First-principles data

ordered CdSe0.6Te0.4 (I-4m2), Ag_Cd defect (site 3 of 3), 1 in 15
functional: N12
calculated widest gap near the Fermi level: 0.360 eV
calculated gap between filled and empty levels: 0.000 eV
measured: CdSe0.6Te0.4 (hexagonal, P63mc): band gap = 1.55 eV (film, optical absorption)

CaCuPtO4 (Imma), V_Pt^0 defect, 28-atom cell
functional: PBEsol
remark: doubtful: the moment doesn't fit the electron count, so bands are partly filled on this k-mesh
calculated widest gap near the Fermi level: 0.312 eV
calculated gap between filled and empty levels: 0.000 eV

YTl2InBr6 (R3), Pb_Tl defect (site 2 of 2), 1 in 6
functional: DSH
remark: doubtful
calculated widest gap near the Fermi level: 1.958 eV

TiGeO4 (Pmc2_1), V_Ti^0 defect, 24-atom cell
functional: HSE06
remark: doubtful
calculated widest gap near the Fermi level: 2.231 eV

ordered PbS0.625Se0.375 (P-1), H_i^0 defect, 32-atom cell
functional: HSE06
calculated widest gap near the Fermi level: 0.613 eV
calculated gap between filled and empty levels: 0.000 eV

LiLa2FeO6 (R-3), Pt_Li defect, 1 in 4
functional: r2SCAN
remark: not the ground state
calculated widest gap near the Fermi level: 0.619 eV
calculated gap between filled and empty levels: 0.619 eV

In2Ga4PAs5 (Cm), Al_In defect (next to 2 As and 2 P), 1 in 6
functional: HSE06
calculated widest gap near the Fermi level: 1.209 eV
calculated gap between filled and empty levels: 1.209 eV

MoIn2SbO8 (Cmmm), V_O^0 defect (next to 1 In, 1 Mo and 1 Sb), 24-atom cell
functional: r2SCAN
remark: not the ground state; doubtful
calculated widest gap near the Fermi level: 0.959 eV
calculated gap between filled and empty levels: 0.959 eV

SnSi4 (I-4m2)
functional: HISS+SOC
calculated widest gap near the Fermi level: 0.699 eV
calculated gap between filled and empty levels: 0.699 eV

HfO2 (Pca21)
functional: r²SCAN+rVV10
calculated widest gap near the Fermi level: 4.940 eV
calculated gap between filled and empty levels: 4.940 eV
measured: HfO2 (phase not stated): band gap = 5.9 eV

MgHgZn2Te4 (P3m1), V_Mg^0 defect, 32-atom cell
functional: r²SCAN+D4
calculated widest gap near the Fermi level: 1.108 eV
calculated gap between filled and empty levels: 0.000 eV

sillimanite (Al2SiO5) (Pnma), Fe_Al defect (6-fold site), 1 in 8
functional: HSE06
calculated widest gap near the Fermi level: 3.837 eV
calculated gap between filled and empty levels: 3.837 eV
net spin moment of the cell: 5 μB
largest spin moment on one atom: 4.185 μB
measured: undoped Al2SiO5 (Pnma): band gap = 9.1 eV (single crystal, XPS valence edge plus core-level electron energy loss onset)

Ca2SnO4 (Pbam), Y_Sn defect, 1 in 4
functional: DD-RSH-CAM
calculated widest gap near the Fermi level: 3.291 eV
net spin moment of the cell: 1 μB
largest spin moment on one atom: 0.495 μB
measured: undoped Ca2SnO4 (Pbam): band gap = 5.05 eV

Hf2TiO6 (P42/mnm), Zr substituting for Ti, 1 in 4
functional: HSE06
calculated widest gap near the Fermi level: 4.362 eV
calculated gap between filled and empty levels: 4.362 eV

Cd2ZnS2Te (P3m1), neutral Te-on-Cd antisite (site 1 of 4), 36-atom cell
functional: OFR2
calculated widest gap near the Fermi level: 0.675 eV
calculated gap between filled and empty levels: 0.675 eV

Ba5B4O10F2 (C2/c)
functional: HSE06
calculated widest gap near the Fermi level: 6.340 eV
calculated gap between filled and empty levels: 6.340 eV

Fr2Ag2HfSe4 (C2)
functional: DD-RSH-CAM
calculated widest gap near the Fermi level: 3.234 eV
calculated gap between filled and empty levels: 3.234 eV

stishovite (SiO2) (P42/mnm)
functional: SOGGA11-X
calculated widest gap near the Fermi level: 10.29 eV
calculated gap between filled and empty levels: 10.29 eV
measured: optical gap = 8.75 eV (single crystal, 290 K, optical absorption threshold)

RbK3Au2P2 (Pm), Sr substituting for K (site 2 of 3), 1 in 12
functional: HSE06
calculated widest gap near the Fermi level: 1.386 eV
calculated gap between filled and empty levels: 0.000 eV

MgHgZn4Te6 (Cm)
functional: PBEsol
calculated widest gap near the Fermi level: 0.774 eV
calculated gap between filled and empty levels: 0.774 eV

In3Al3P5As (P1), Si substituting for In (site 2 of 3), 1 in 6
functional: TM
remark: doubtful
calculated widest gap near the Fermi level: 1.060 eV

CdZn2Se3 (P3m1)
functional: r²SCAN+rVV10
calculated widest gap near the Fermi level: 1.254 eV
calculated gap between filled and empty levels: 1.254 eV

tetragonal perovskite BaTiO3, Hf_Ti defect, 1 in 8
functional: HSE06
calculated widest gap near the Fermi level: 3.481 eV
calculated gap between filled and empty levels: 3.481 eV
measured: undoped BaTiO3 (P4mm): band gap = 3.2 eV

Ba2ZnNAs (P2_1/m), Cu_Zn defect, 1 in 8
functional: r²SCAN+D3(BJ)
calculated widest gap near the Fermi level: 0.698 eV
calculated gap between filled and empty levels: 0.000 eV

InGaAl2O6 (R-3), Cd_In defect, 1 in 4
functional: PBEsol
calculated widest gap near the Fermi level: 2.789 eV
calculated gap between filled and empty levels: 0.000 eV

Ti2Ni2GeSi (R3m)
functional: HSE06
calculated widest gap near the Fermi level: 0.933 eV
calculated gap between filled and empty levels: 0.933 eV

WMo3Se5Te3 (Pm)
functional: optB88-vdW
calculated widest gap near the Fermi level: 0.738 eV
calculated gap between filled and empty levels: 0.738 eV

ordered Sr0.75Ca0.25O (Pm-3m), F_O defect (next to 6 Sr), 1 in 16
functional: r²SCAN+D4
remark: doubtful: the moment doesn't fit the electron count, so bands are partly filled on this k-mesh
calculated widest gap near the Fermi level: 3.826 eV
calculated gap between filled and empty levels: 0.000 eV

Ca2CdO3 (P-3m1)
functional: HSE06
calculated widest gap near the Fermi level: 3.860 eV
calculated gap between filled and empty levels: 3.860 eV

SO3 (P2_1/c), Cu_S defect, 12.5% Cu
functional: rVV10
remark: doubtful: the cell isn't fully relaxed
calculated widest gap near the Fermi level: 3.237 eV
calculated gap between filled and empty levels: 0.146 eV

RbNaPtF6 (P312)
functional: HSE06
calculated widest gap near the Fermi level: 5.008 eV
calculated gap between filled and empty levels: 5.008 eV

CuBO2 (I-42d)
functional: DD-RSH-CAM
calculated widest gap near the Fermi level: 5.118 eV
calculated gap between filled and empty levels: 5.118 eV